YRu4B4 (I41/acd): theory against experiment

Band gap. Measurements give 0 eV (tI72 (B4LuRu4 type), a metal, no gap). Calculations give 0.00 eV with r²SCAN.

Superconducting temperature. In the lab it is 1.4 K (tI72 (B4LuRu4 type)). Calculations give 6.3 K with PBEsol, 7.2 K with PBEsol, by McMillan's formula and 7.4 K with PBEsol, by Allen and Dynes formula.

Volume. Measurements give 11.56 Å³/atom (diffraction). Calculations give 11.55 Å³/atom with r²SCAN.